## trigonal RbKAg2Te2 (space group P-3m1, trigonal)
PET-MAD-S 1.6 (machine-learned potential) results
B_0: 27 GPa

## orthorhombic YPd (space group Pnma, orthorhombic)
DFT (r2SCAN) results
volume per atom: 22 Å^3/atom

## tetragonal ordered Ni2Ge0.5Si0.5 (space group P4/mmm, tetragonal)
PET-OMat-S (machine-learned potential) results
ΔE_f: -0.3 eV atom⁻¹

## hexagonal W3Se4 (space group P6_3/m, hexagonal)
PET-OMat-S (machine-learned potential) results
B_0: 66 GPa

## Co2Ni12CuAg (space group Cmmm)
DFT (r2SCAN) results
volume per atom: 11 Å^3/atom

## orthorhombic Pb2CSn (space group Ama2, orthorhombic)
GAM results
electronic density of states near the Fermi level (within about 0.2 eV): 0.325 states/eV per atom

## orthorhombic Ca3SnF2 (space group Cmcm, orthorhombic)
hybrid DFT (HSE06) results
unit-cell edge length a: 9.028 Å
cell parameter along the b axis: 11.67 Å
c-axis length: 5.281 Å
ρ_calc: 3.307 g/cm³
average nearest-neighbor distance ⟨d_NN⟩: 2.468 Å
smallest first-neighbour distance of tin: 3.344 Å

## Ta3Ir4Co (space group P4/mmm), on the lattice of Ta3Ir4Al
DFT (r2SCAN) results
magnetic moment per atom: 0.4 μB per atom

## Ta2W3Sn (space group Cmmm)
SG4 results
volume per atom: 17 Å^3/atom

## tetragonal ordered Fe2Ga0.5Al2.5 (space group P4/mmm, tetragonal), (100)-layered antiferromagnetic order
DFT-PBEsol results
volume per atom: 12 Å^3/atom

## RhGe (space group F-43m)
DFT (r2SCAN) results
volume per atom: 20 Å^3/atom
expt.: RhGe (Pnma): volume = 15.01 Å³/atom (diffraction)

## WCoNi6 (space group P4/mmm)
DFT (r2SCAN) results
volume per atom: 11 Å^3/atom

## tetragonal YIrSi3 (space group I4mm, tetragonal)
optB88-vdW results
electronic density of states near the Fermi level (within about 0.2 eV): 0.288 states/eV per atom

## trigonal Mg3Pd4Pb2 (space group P-3m1, trigonal)
MVS results
electronic density of states near the Fermi level (within about 0.2 eV): 0.276 states/eV per atom

## Cu2Bi2O2SSe (space group P4mm)
rev-vdW-DF2 results
ΔE_f: -0.8 eV atom⁻¹

## FeMoB2 (space group Amm2)
DFT (r2SCAN) results
volume per atom: 9 Å^3/atom